orthorhombic ordered NbW0.5Mo0.5S4 (space group Pmm2), Ta dopant on a Nb site (site 1 of 2), site fraction 1/8; r2SCAN; density of states N(E) averaged over approximately EF ± 0.4 eV 0.394 states/eV per atom
tetragonal Cr2Tl (space group I4/mmm), neutral Tl-on-Cr antisite defect, cell size N_atoms = 27; PBEsol; density of states N(E) averaged over approximately EF ± 0.4 eV 0.935 states/eV per atom
tetragonal Si2CGe (space group P-4m2); LDA; density of states N(E) averaged over approximately EF ± 0.4 eV 0.171 states/eV per atom
hexagonal Hf5Si3 (space group P63/mcm), Nb dopant on a Hf site (15-fold site), 10% Nb-doped; LDA; density of states N(E) averaged over approximately EF ± 0.4 eV 0.574 states/eV per atom
hexagonal Al3V3N8 (space group P-6); PBEsol (remark: doubtful: the average over energy may be far from the value at the Fermi level itself, and can even change the other way); density of states N(E) averaged over approximately EF ± 0.4 eV 0.165 states/eV per atom
orthorhombic PdPtGe2 (space group Pmn21); LDA (VWN); density of states N(E) averaged over approximately EF ± 0.4 eV 0.280 states/eV per atom
Ni2SiGe (space group Pmc21); PBEsol; density of states N(E) averaged over approximately EF ± 0.4 eV 0.307 states/eV per atom
rhombohedral RhPt (space group R-3m); r2SCAN; density of states N(E) averaged over approximately EF ± 0.4 eV 1.512 states/eV per atom
IrPtGeSi (space group Pm), Al substituting for Si (next to 2 Ge, 2 Ir and 4 Pt), 25% Al; PBEsol; density of states N(E) averaged over approximately EF ± 0.4 eV 0.235 states/eV per atom
monoclinic ordered W0.25Mo0.75Se0.75Te1.25 (space group Pm), neutral missing Se atom (next to 2 Mo and 1 W), cell size N_atoms = 24; r2SCAN+rVV10; density of states N(E) averaged over approximately EF ± 0.4 eV 0.333 states/eV per atom
Hf2TiVO8 (space group P2/m); LDA (remark: doubtful); density of states N(E) averaged over approximately EF ± 0.4 eV 0.242 states/eV per atom; spin polarisation in the vicinity of the Fermi level 96.67 %
trigonal HfZr2CN2 (space group P3m1), neutral missing N atom (next to 6 Zr), cell size N_atoms = 24; r2SCAN; density of states N(E) averaged over approximately EF ± 0.4 eV 0.278 states/eV per atom
monoclinic PdPt2Co3O6 (space group C2/m); PBEsol (remark: doubtful); density of states N(E) averaged over approximately EF ± 0.4 eV 0.270 states/eV per atom
ThSb2 (space group Cmme), Pb substituting for Sb (5-fold site), under +1.5% of biaxial strain in the (110) plane, 1 in 16; r2SCAN (remark: doubtful); density of states N(E) averaged over approximately EF ± 0.4 eV 0.473 states/eV per atom
PdCuP (space group P-62m), S substituting for P (9-fold site), 11.1% S; PBEsol; density of states N(E) averaged over approximately EF ± 0.4 eV 0.407 states/eV per atom
tetragonal ordered Hf0.75Zr0.25N (space group P4/mmm); AM05; density of states N(E) averaged over approximately EF ± 0.4 eV 0.307 states/eV per atom
orthorhombic ordered Hf0.25Ti0.75N (space group Cmmm), Zr dopant on a Ti site (site 1 of 2), site fraction 1/12; r2SCAN; density of states N(E) averaged over approximately EF ± 0.4 eV 0.404 states/eV per atom
C15 CaRh2; WC; density of states N(E) averaged over approximately EF ± 0.4 eV 1.029 states/eV per atom
trigonal Ge2PbC3 (space group P3m1), Al dopant on a Pb site, site fraction 1/4; PBE; density of states N(E) averaged over approximately EF ± 0.4 eV 0.215 states/eV per atom
Sr5CaNb2O8 (space group I4/mmm); r2SCAN; density of states N(E) averaged over approximately EF ± 0.4 eV 0.492 states/eV per atom
trigonal W2Mo (space group P-3m1), neutral missing Mo atom, cell size N_atoms = 27; r2SCAN+SOC; density of states N(E) averaged over approximately EF ± 0.4 eV 0.485 states/eV per atom
orthorhombic HfVO4 (space group Cmmm); PBEsol (remark: doubtful); density of states N(E) averaged over approximately EF ± 0.4 eV 0.443 states/eV per atom; spin polarisation in the vicinity of the Fermi level 98.01 %
rhombohedral HfTaC2 (space group R-3m), neutral missing Ta atom, cell size N_atoms = 28; r2SCAN; density of states N(E) averaged over approximately EF ± 0.4 eV 0.202 states/eV per atom
Ni (nickel); PBEsol; density of states N(E) averaged over approximately EF ± 0.4 eV 1.535 states/eV per atom; spin polarisation in the vicinity of the Fermi level -64.80 %; largest atomic spin magnetic moment 0.608 Bohr magnetons; orientationally averaged unscreened plasma frequency 7.197 eV; orientationally averaged ρλ figure of merit 3.910 10⁻¹⁶ Ω m² [observed: ordered moment = 0.62 μB (for Ni, neutron scattering), plasma energy = 4.9 eV; Ni (Fm-3m): product of resistivity and mean free path = 18.3 10⁻¹⁶ Ω m² (film, 295 K, by Fuchs' model, Fuchs-Sondheimer fit of resistivity against thickness)]
tetragonal NaAlSi (space group P4/nmm), +0.75% biaxial strain in the (001) plane; BLYP; density of states N(E) averaged over approximately EF ± 0.4 eV 0.138 states/eV per atom
YMn6SnGe5 (space group P-6m2); PBE; density of states N(E) averaged over approximately EF ± 0.4 eV 0.550 states/eV per atom; spin polarisation in the vicinity of the Fermi level 2.81 %; largest atomic spin magnetic moment 2.123 Bohr magnetons; energy relative to the composition-weighted average of YMn6Sn6 and YMn6Ge6 in their P6/mmm forms 15.09 meV/atom
monoclinic W2NbS4Se2 (space group Cm), Cl dopant on a S site (site 3 of 4), 8.33% Cl-doped; PBE; density of states N(E) averaged over approximately EF ± 0.4 eV 0.227 states/eV per atom
cubic Fe3Sn (space group Fm-3m), neutral Fe-on-Sn antisite defect, cell size N_atoms = 32; LDA; density of states N(E) averaged over approximately EF ± 0.4 eV 0.981 states/eV per atom; spin polarisation in the vicinity of the Fermi level -24.97 %; net spin magnetisation per cell 49.96 Bohr magnetons; largest atomic spin magnetic moment 2.545 Bohr magnetons
RuCoPtNi (space group P4mm), Cu substituting for Co, 25% Cu; revPBE (remark: doubtful); density of states N(E) averaged over approximately EF ± 0.4 eV 1.317 states/eV per atom; net spin magnetisation per cell 2.972 Bohr magnetons; largest atomic spin magnetic moment 1.241 Bohr magnetons
TaNb3C4 (space group C2/m), H substituting for C (next to 4 Nb and 2 Ta), 12.5% H; PBEsol; density of states N(E) averaged over approximately EF ± 0.4 eV 0.353 states/eV per atom
trigonal PtSSe (space group P3m1); rev-vdW-DF2; density of states N(E) averaged over approximately EF ± 0.4 eV 0.210 states/eV per atom
monoclinic Hf5Nb3N8 (space group P2/m), neutral Nb-on-Hf antisite defect (site 2 of 3), cell size N_atoms = 32; revPBE; density of states N(E) averaged over approximately EF ± 0.4 eV 0.288 states/eV per atom